First-principles data

orthorhombic Ba$_2$LaCu$_3$O$_7$ by r2SCAN -> mean atomic volume 13.8 Å³/atom
La2Ti2O7 (Cmc21), +3.6% shear strain between [010] and [100] by PBE -> electron effective mass 1.54 m_0
ordered In$_{0.5}$Al$_{0.5}$P$_{0.5}$As$_{0.5}$ (No. 25), biaxial ε$_∥$ = -1.5%, (001) plane by HSE06@PBE -> calculated energy gap 1.66 eV
B$_2$NP (No. 156), +0.5% uniaxial deformation along [1$\bar{1}$00] by BLYP -> mean atomic volume 9.1 Å³/atom
VNbS$_4$, isolated sheet, ε$_{xx}$ = +2%, other strain components zero, x ∥ shortest lattice vector by PBE -> magnetic moment 0.29 μ_B/atom
MnNiP (No. 189), +2.4% (10$\bar{1}$0) biaxial strain, out-of-plane dimension fixed by PBEsol -> calculated energy gap 0.00 eV
Bi$_3$InS$_3$Se$_3$ (No. 160) by PBE0 -> calculated energy gap 1.57 eV
MoIr (No. 166) by PET-OMAD-S (machine-learned potential) -> total energy with respect to the P$\bar{3}$m1 structure -223.0 meV atom⁻¹
cubic perovskite KNiF$_3$, -2.4% uniaxial deformation along [110] by mBJ (remark: doubtful) -> orientationally averaged effective hole mass (harmonic average) 8.422 m_0
CdSb2TiS6 (R3) by HSE06 -> calculated smallest valence-to-conduction band gap at the same k-point 1.546 eV
Co$_2$NiGe$_2$Si (No. 156) by r2SCAN -> density of states N(E) averaged over approximately E$_F$ ± 0.2 eV 0.508 states/eV per atom
AgZn (Pm-3m), on the lattice of HfZn by PET-OMat-S (machine-learned potential) -> bulk elastic modulus 47 GPa
ordered ZnSe$_{0.5}$Te$_{0.5}$ (No. 160) by PBE+D4 (remark: without LO-TO splitting) -> maximum zone-center phonon frequency (no LO-TO splitting) 213 cm⁻¹
Cd3Zn3SSe5 (P3m1) by Stillinger-Weber (force field) -> G$_{VRH}$ 32.77 GPa, Young's modulus (Voigt–Reuss–Hill average) 84.09 GPa, stiffness matrix element C11 114.2 GPa, stiffness matrix element C12 45.30 GPa, stiffness matrix element C13 38.11 GPa, stiffness matrix element C33 110.5 GPa
Na2TaNbO6 (R3) by PBE -> G$_{VRH}$ 57.86 GPa, Young's modulus (Voigt–Reuss–Hill average) 148.3 GPa, stiffness matrix element C11 211.6 GPa, stiffness matrix element C12 68.48 GPa, stiffness matrix element C13 65.71 GPa
wurtzite GaN (P63mc) by RPBE -> calculated smallest valence-to-conduction band gap at the same k-point 1.667 eV; vs experimental value: band gap = 3.4 eV (wurtzite, at Γ)
ordered Sr$_{0.5}$Ca$_{0.5}$Mo$_{0.5}$W$_{0.5}$O$_4$ (No. 82) by PBE -> orientationally averaged effective hole mass (harmonic average) 2.529 m_0
Cu4AlVO6 (F222) by PBE -> formation energy -1.24 eV atom⁻¹
ordered Si$_{0.5}$Sn$_{0.5}$ (No. 156), biaxial ε$_∥$ = -1.5%, (0001) plane by r2SCAN -> density of states N(E) averaged over approximately E$_F$ ± 0.2 eV 0.163 states/eV per atom
KRb3Ni2O4 (Amm2), +2.4% biaxial strain in the (001) plane by PBE -> mean atomic volume 23.9 Å³/atom
Y$_2$NiSi$_4$O$_{12}$ (No. 12) by PBE+U -> unit cell dimension a 7.014 Å, length of lattice vector b 14.57 Å, unit-cell edge length c 4.797 Å, conventional unit-cell parameter β 101.5 °
NdB$_6$ (No. 221) by r2SCAN -> magnetic moment 0.48 μ_B/atom
ordered InTe$_{0.5}$Se$_{0.5}$, isolated sheet, ε$_{biax}$ = -2% in plane by PBE -> average nearest-neighbor distance 2.762 Å, vertical height h between the lowest and highest atoms 5.565 Å, minimum distance from Te to its nearest neighbors 2.831 Å, maximum distance from Te to its first-shell neighbors 2.831 Å
Ta$_4$OsFe$_2$Ir (No. 166), -2.4% uniaxial deformation along [0001] by r2SCAN -> magnetic moment 0.50 μ_B/atom
2H-SiC (No. 186), initial structure: wurtzite by r2SCAN -> total energy with respect to the Pmma structure -901.6 meV atom⁻¹
Zr$_3$N$_2$O$_3$ (No. 36) by PBE -> formation energy -2.60 eV atom⁻¹
face-centered cubic Ir, under 4.5 GPa by revTPSS -> mean atomic volume 13.9 Å³/atom; vs experimental value: Ir (Fm-3m) at ambient pressure: volume = 14.15 Å³/atom (diffraction)
MgVO$_3$ (No. 63) by PBEsol -> mean atomic volume 13.9 Å³/atom; vs experimental value: MgVO3 (Cmmm): volume = 13.88 Å³/atom (diffraction)
fcc Co by PBEsol -> density of states N(E) averaged over approximately E$_F$ ± 0.2 eV 1.127 states/eV per atom, average Fermi velocity 3.812 10⁵ m/s, spin polarisation of the electronic states near the Fermi level -73.46 %, G$_{VRH}$ 118.2 GPa, Young's modulus (Voigt–Reuss–Hill average) 305.3 GPa, stiffness matrix element C11 338.8 GPa; vs experimental value: Young's modulus = 199.7 GPa (β (fcc), 298 K), C11 = 225 GPa (298 K); Co (hcp, P63/mmc): shear modulus = 76.4 GPa
ZrGeTe (No. 129) by r2SCAN -> bulk elastic modulus 41 GPa
ZnSO$_4$ (No. 82) by PBEsol -> calculated density 2.948 g/cc, average nearest-neighbor distance 1.560 Å, unit cell dimension a 4.927 Å, unit-cell edge length c 7.493 Å, mean bond length between the Zn site and its 4 nearest neighbours 1.939 Å; vs experimental value: ZnSO4 (zinkosite, Pnma): density = 3.883 g/cm³ (298 K)
TaW$_2$Cr$_2$ (No. 139) by MACE-MPA-0 (machine-learned potential) (remark: without LO-TO splitting) -> maximum zone-center phonon frequency (no LO-TO splitting) 256 cm⁻¹